PdZn in C2/m, monoclinic by PET-MAD-S 1.6 (machine-learned potential) -> mean atomic volume 14 Å³ per atom; vs measured: PdZn (P4/mmm): volume 14.06 Å³/atom (diffraction)
LuSbO4 in C2/m, monoclinic by optB88-vdW (remark: doubtful) -> hole effective mass mh* harmonically averaged over directions 6.577 m_e